Calculated properties

AgNiAl (#160) by SevenNet-l3i5 (machine-learned potential) -> lowest optical phonon at the zone centre (negative if imaginary) 75.86 cm⁻¹
AlBP2 (#187) by HSE06 -> calculated band gap 0.00 eV
ordered Ta0.25Nb0.75N (#44) by rSCAN -> density of states within about 0.2 eV of the Fermi level 0.173 states/eV per atom
RhCo3Si4 (#146) by PBE (remark: doubtful) -> elastic constant C44 99.33 GPa, Poisson's ratio (Hill average) 0.297, longitudinal speed of sound in a polycrystal 7.033 km/s, transverse speed of sound in a polycrystal 3.776 km/s, elastic Debye temperature 556.0 K
GaAl2NP2 (#44) by PET-OMAD-S (machine-learned potential) -> volume 16.7 Å³ per atom
Sr2TiTaO6 (P4/mmm) by MACE-MPA-0 (machine-learned potential) -> volume 12.9 Å³ per atom
Al (#225), ε_biax = +2% in the (001) plane, all other strains zero by r2SCAN -> calculated band gap 0.00 eV [experiment: unstrained Al (Fm-3m): band gap 0 eV (a metal, no gap)]
Nb2SSe2Te (P3m1), P3m1 order with 31% unlike pairs by LDA (remark: doubtful: it includes the strain energy of another functional's geometry) -> energy relative to the P3m1 order with 8% unlike pairs 1.151 meV/atom
9R-BaMnO3 by MACE-MPA-0 (machine-learned potential) (remark: not the ground state) -> volume 13.8 Å³ per atom [experiment: volume 12.93 Å³/atom (diffraction)]
ordered Ga0.8Al0.2Sb (#82) by SCAN (remark: doubtful: the gap is so narrow that the bands may be crossed or inverted) -> calculated band gap 0.08 eV [experiment: Ga0.8Al0.2Sb (alloy, F-43m): band gap 0.94 eV (300 K, cast ingot, p-type 8.6e17 to 2.8e18 cm-3, optical)]
LuScSi2O7 (#12), ordered C2 structure with 67% unlike-atom pairs by PBEsol (remark: doubtful: a label or description may not fit the structure that was computed) -> calculated band gap 4.62 eV
WV3O8 (#65) by MACE-MPA-0 (machine-learned potential) -> volume 11.1 Å³ per atom
ZrNb5N6 (#65) by WC -> volume 10.9 Å³ per atom
Sc2AlN3 (Immm) by PBEsol -> density 4.275 g/cm³, mean distance to the nearest neighbour 2.125 Å
ordered Sr0.5Ca0.5TiO3 (#121), -0.8% biaxial strain parallel to (001) by LDA (remark: doubtful) -> mean electron mass 0.81 electron masses
MnFe2Co2Ni7 (#47), -1% biaxial strain parallel to (001) by PBE -> net moment 1.34 μB per atom
MgMn6Ga3As3 (#187), +0.8% biaxial strain parallel to (0001) by PET-OMat-S (machine-learned potential) -> volume 14.5 Å³ per atom
SnGe13 (#8) by SevenNet-l3i5 (machine-learned potential) -> energy of formation 0.01 eV per atom
tetragonal LaOCl (P4/nmm), +4.5% biaxial strain in the (100) plane, other dimensions held by PBEsol+D3(BJ) -> mean electron mass 1.34 electron masses
Ag2ZnSnS4 (I-42m) by PBE -> lattice constant a 5.564 Å, lattice constant c 12.17 Å, density 4.654 g/cm³, mean distance to the nearest neighbour 2.436 Å, shortest distance from Sn to its first shell of neighbours 2.458 Å, longest distance from Sn to its first shell of neighbours 2.458 Å [experiment: a = 5.786, c = 10.829 Å (pirquitasite, stannite type); Ag2ZnSnS4 (pirquitasite, I-4): density 4.822 g/cm³ (calculated from X-ray cell, X-ray diffraction)]
SnHfO3 (#148) by r2SCAN -> calculated band gap 2.59 eV
PbZrN2 (#156), under 4.5 GPa by PBE+D3(BJ) -> change in volume -7.927 %
InGa4AlP6 (#146), +1% biaxial strain parallel to (0001) by PBEsol (remark: doubtful) -> static permittivity 12.5
SnSe, nanosheet, in-plane εxx = εyy = -1% by PBEsol -> lowest optical phonon at the zone centre (negative if imaginary) 39.21 cm⁻¹
ZrNBr, nanosheet by PBEsol -> mean electron mass 0.58 electron masses
ordered ZnS0.6Se0.4 (#119) by PBEsol -> mean electron mass 0.13 electron masses
ordered Zr0.25Ti0.75Si (#25) by SevenNet-l3i5 (machine-learned potential) (remark: doubtful: it relaxed to a cell whose proportions differ from the given one's by over 8%) -> lowest optical phonon at the zone centre (negative if imaginary) 43.07 cm⁻¹
beta-CoAl by LDA (remark: without LO-TO splitting) -> top optical phonon 351 cm⁻¹
WCrO6 (#35), sheared by +1.8% between the [010] and [001] axes by PBE -> mean distance to the nearest neighbour 1.718 Å, shortest distance from W to its first shell of neighbours 1.774 Å, longest distance from W to its first shell of neighbours 2.162 Å
CaMgAsI (#25), +1% biaxial strain parallel to (001) by PBE+D3(BJ) (remark: without LO-TO splitting) -> top optical phonon 329 cm⁻¹
TaNbN2 (Ama2) by SevenNet-l3i5 (machine-learned potential) -> bulk modulus 335 GPa
ordered Ge0.75Si0.25O2 (#12), under uniaxial strain of -2.4% in the [001] direction, other dimensions fixed by rigid-ion Morse (force field) -> energy relative to the unstrained cell 7.677 meV/atom, uniaxial stress, positive in tension -11.48 GPa